Q: What does PBEsol give for the hexagonal AgCd(11-20) surface (P-6m2) (7.5 Å thin film)?
A: The mean distance to the nearest neighbour is 2.831 Å, the distance between the film's outermost nuclei is 6.118 Å and the shortest distance between two atoms is 2.814 Å.

Q: What does HSE06@PBE give for trigonal Al2SSe (P3m1)?
A: The calculated band gap is 2.05 eV.

Q: What does HSE03 give for a tin-on-bismuth substitution (4-fold site) in a sheet of Bi2OS2 (substitution level 1/8) (remark: doubtful: the k-mesh, or the interpolation on it, may be too coarse)?
A: The calculated widest gap near the Fermi level is 0.275 eV, the net spin moment of the cell is 0.500 μB and the largest spin moment on one atom is 0.172 μB.

Task: estimate the PBEsol result for Al substituting for Be in Be3P2 (Ia-3) (1 in 24) (remark: doubtful).
Answer: substitution energy 1.13 eV

Q: What does PBE give for the (010) surface of SnGeO4 (P21212) (10.2 Å film)?
A: The ionization energy is 7.45 eV.

Task: estimate the RPBE result for cubic CdF6HgRb2 (Fm-3m) (remark: doubtful: the cell and its end members may not have kept one structure).
Answer: energy of mixing from RbCdF3 and RbHgF3 in the Pm-3m structure -2.256 meV/atom

Q: What does PBEsol give for monoclinic Al2InN6ScY2 (C2/m)?
A: The formation energy is -1.23 eV per atom.

Q: What does rigid-ion Morse (force field) give for pyrite-type titania (Pa-3)?
A: The volume is 9.9 Å³ per atom.
In experiments on TiO2 (P42/mnm), the volume is 10.39 Å³/atom (300 K, diffraction).

Q: What does PBE0@PBE give for a 2D sheet of monoclinic BiSbSeTe2 (C2/m) (thickness 1 layer)?
A: The electron affinity is 3.90 eV.

Q: What does LDA give for monoclinic Ga4SSe2Te3 (Cm) (remark: doubtful: it includes the strain energy of another functional's geometry)?
A: The formation energy is -0.26 eV per atom.

Q: What does PBE give for the tetragonal NbO4V(100) surface (I-4m2) (5.8 Å thin film)?
A: The surface energy is 0.67 J/m².

Task: estimate the PBE result for monoclinic MoNbSi6Ti (P2).
Answer: density of states within about 0.4 eV of the Fermi level 0.324 states/eV per atom